Li4CuAsF3 in P6/mmm; PBEsol+D3; near-Fermi-level density of states (DOS, window half-width ≈ 0.2 eV) 0.442 states/eV per atom
Ca3In2As4 in Pnnm, -3% biaxial strain in the (010) plane; DFT-PBEsol; unit-cell parameter a 6.322 Å; lattice constant b 16.34 Å; c-axis lattice parameter 4.196 Å; density 4.977 g cm⁻³; avg. NN distance rNN 2.717 Å; distance from arsenic to the closest atom in its first coordination shell 2.609 Å [expt.: Ca3In2As4 (Pnnm): a = 6.595 Å (crystal structure determination, on the paper's own axes); unstrained Ca3In2As4 (orthorhombic): density 4.69 g/cm³ (calculated from X-ray cell)]
Y3Sc4InN8 in Pmmm, no. 47; r2SCAN+D3(BJ); average volume per atom 13 Å^3/atom
SnGeSi4N8 in Pm, no. 6; PET-MAD-S 1.6 (machine-learned potential); formation energy from the elements -0.8 eV per atom
CuAl2-type chromium diantimonide in I4/mcm, no. 140, spins alternating (110) planes; DFT (LDA); magnetic moment 0.0 Bohr magnetons per atom [expt.: CrSb2 (I4/mcm): saturation moment per atom 0.4 μB (saturation moment)]
Ga3AlO6 in R3, no. 146; HSE06@PBE; computed minimum direct energy gap 4.809 eV [expt.: Al0.5Ga1.5O3 (alloy, monoclinic beta, C2/m): band gap 5.15 eV (film, XPS energy loss onset)]
FeCo3S8 in R-3; DFT-r2SCAN; near-Fermi-level density of states (DOS, window half-width ≈ 0.4 eV) 0.309 states/eV per atom; spin polarization near the Fermi level 91.70 %; largest on-site spin moment 1.010 μ_B
iron selenide (FeSe) in Cmme, no. 67; rev-vdW-DF2; unit-cell parameter a 5.086 Å; lattice constant b 5.180 Å; c-axis lattice parameter 5.570 Å; density 6.103 g cm⁻³; avg. NN distance rNN 2.331 Å; distance from iron to the closest atom in its first coordination shell 2.331 Å [expt.: a = 5.309, b = 5.331, c = 5.487 Å (50 K, neutron powder diffraction, on the paper's own axes); FeSe (P4/nmm): density 6.78 g/cm³]
CrTiNbN3 in P3m1, no. 156, -3% biaxial strain in the (0001) plane; DFT-PBEsol; magnetic moment 0.4 Bohr magnetons per atom
Ga2TiO5 in C2/c, +1.6% uniaxial strain along [010], other dimensions held; DFT-PBE; CBM effective mass 1.28 m_0
niobium dioxide (NbO2) in C2/m, no. 12; DFT-r2SCAN; largest Nb–ligand distance in the first coordination shell 2.533 Å
NaLiNb2O6 in R3, no. 146; GW (G0W0 from PBEsol); computed energy band gap 4.8 eV
rock-salt lead selenide; SevenNet-l3i5 (machine-learned potential); average volume per atom 30 Å^3/atom [expt.: volume 28.45 Å³/atom (120 K, diffraction)]
Cu2CdSnO4 in P-3m1, no. 164, at 5 GPa; MACE-MPA-0 (machine-learned potential); average volume per atom 14 Å^3/atom
cubic Laves phase lanthanum dialuminide in Fd-3m, no. 227; DFT-PBEsol; speed of sound (longitudinal, polycrystalline) 5.271 km/s; polycrystalline shear wave velocity 3.142 km/s; ΘD (elastic) 370.6 K [expt.: Debye temperature 352 K (calorimetric, low-temperature heat capacity)]
HfZr2N3 in P-3m1, no. 164; TPSS; near-Fermi-level density of states (DOS, window half-width ≈ 0.2 eV) 0.308 states/eV per atom
La2MgIn9 in P-3m1, +1.5% biaxial strain in the (0001) plane; PET-OMat-S (machine-learned potential); strain energy Es 2.989 meV atom⁻¹; avg. in-plane stress (+ = tension) 1.114 GPa
RbMg2AsSe in I-4m2, no. 119, -0.5% biaxial strain in the (001) plane; PBEsol+D3 (remark: without LO-TO splitting); highest-frequency Γ mode without LO–TO splitting 328 cm^-1
Sc3GaGe in Pm-3m, no. 221; rev-vdW-DF2; computed energy band gap 0.0 eV
Al3As2Sb in P3m1, no. 156; PET-OMat-S+D3(BJ) (machine-learned potential); C44 30.54 GPa; Poisson's ratio (Hill) 0.274; calculated Vickers hardness (empirical relation) 5.235 GPa; speed of sound (longitudinal, polycrystalline) 5.323 km/s; polycrystalline shear wave velocity 2.969 km/s; ΘD (elastic) 337.4 K
Rh2Cu in I4/mcm, no. 140, +1.5% biaxial strain in the (100) plane; DFT-r2SCAN; computed energy band gap 0.0 eV
Ca2TiNbO6 in P4/mmm, no. 123; DFT-PBE; average volume per atom 12 Å^3/atom
AuAlSb4O12 in P2/m, -0.8% biaxial strain in the (010) plane; DFT-r2SCAN (remark: doubtful); near-Fermi-level density of states (DOS, window half-width ≈ 0.4 eV) 0.090 states/eV per atom
double perovskite Ba2ZnMoO6; HSE06@PBE; computed energy band gap 4.1 eV